First-principles data

Crystal; Space group; System; Theory; Result; experiment
MgZnSi2N4; Pc; -; DFT-PBEsol; atomic volume 10.5 A^3/atom; -
Ga2AlP2As; Cm; -; PET-MAD-S 1.6 (machine-learned potential); lowest optical-branch frequency at the BZ center (negative for an imaginary mode) 91.94 1/cm; -
Ge5Si4C3; Cm, No. 8; -; DFT (LDA); theoretical band-gap energy 0.00 eV; -
wurtzite AlAs; P63mc; (11-20) surface, 12.0 Å film; PBE0@PBE; electron affinity χ 3.30 eV; AlAs (F-43m): electron affinity = 3.5 eV (approximate value)
ZrO2; -; (100) film, about 9 Å thick, with Hf for the outermost Zr; DFT-PBE; electron affinity χ 2.04 eV; -
copper diphosphide (CuP2); P2_1/c, No. 14; neutral P vacancy (VP) (4-fold site), 24-atom cell; DFT-PBEsol; "theoretical widest band gap in the vicinity of the Fermi level 0.248 eV; theoretical energy separation between the highest filled and lowest empty states 0.000 eV"; undoped CuP2 (P21/c): band gap = 1.55 eV (optical absorption edge at room temperature)
strontium monotelluride (SrTe); -; (001)-oriented film, about 13 Å thick, with Ba for the outermost Sr; PW91; electron affinity χ 2.12 eV; -
Pb2SeTe; R-3m, No. 166; neutral Te self-interstitial (Te_i), 28-atom cell, from the pure elements; MACE-MPA-0 (machine-learned potential); energy of formation 1.71 eV; -